{"compound": "alpha-rhombohedral B", "system": "uniaxial strain ∥ [1-100]: +0.75%", "method": "CHGNet 0.3.0 (machine-learned potential)", "remark": "without LO-TO splitting", "highest zone-center phonon frequency [cm⁻¹]": 1012}
{"compound": "MgSnCTe", "space_group": "R3m", "method": "PET-MAD-S 1.6 (machine-learned potential)", "volume [Å³ per atom]": 25}
{"compound": "B4 MgO", "system": "(10-10)-plane biaxial strain: -1%", "method": "HSE06@PBE", "calculated smallest direct gap [eV]": 5.007, "expt.": "unstrained MgO (Fm-3m): band gap = 7.8 eV"}
{"compound": "hafnium niobium vanadium nitride (Hf2NbVN4)", "space_group": "#12", "method": "DFT-PBEsol", "lattice constant a [Å]": 10.16, "lattice constant b [Å]": 3.117, "lattice constant c [Å]": 5.394, "density [g/cm³]": 11.00, "mean distance to the nearest neighbour [Å]": 2.163, "β of the conventional cell [°]": 100.2}
{"compound": "Cs2MnF6", "space_group": "Fm-3m", "method": "DFT-PBEsol", "volume [Å³ per atom]": 19}
{"compound": "scandium tantalum oxide (ScTaO4)", "space_group": "#7", "system": "(010)-plane biaxial strain: -2%", "method": "SevenNet-0 (machine-learned potential)", "energy relative to the unstrained cell [meV/atom]": 5.807, "mean in-plane stress, positive in tension [GPa]": -4.391}
{"compound": "intermetallic FeCo3", "space_group": "#65", "method": "DFT-PBEsol", "net magnetic moment [μB per atom]": 1.8}
{"compound": "B2 MnPd", "space_group": "Pm-3m", "system": "+2% uniaxial strain along [001]", "method": "PET-OMat-S (machine-learned potential)", "energy relative to the unstrained cell [meV/atom]": -0.075, "uniaxial stress, positive in tension [GPa]": -0.143}
{"compound": "indium gallium aluminum arsenide (InGa3Al2As6)", "space_group": "#156", "system": "(11-20)-plane biaxial strain: +0.5%", "method": "DFT-r2SCAN", "mean electron effective mass [electron masses]": 0.08}
{"compound": "SnGe2O6", "space_group": "#5", "method": "GW (G0W0 from PBE)", "calculated band gap [eV]": 4.7}
{"compound": "high-temperature clinoenstatite (MgSiO3)", "space_group": "#15", "system": "(001)-plane biaxial strain: +0.75%", "method": "HSE06@PBE", "calculated smallest direct gap [eV]": 6.463, "expt.": "unstrained MgSiO3 (enstatite, Pbca): band gap = 8.8 eV (300 K, normal-incidence specular reflectance)"}
{"compound": "PdIn2", "space_group": "R3m", "method": "DFT-PBE", "calculated band gap [eV]": 0.0}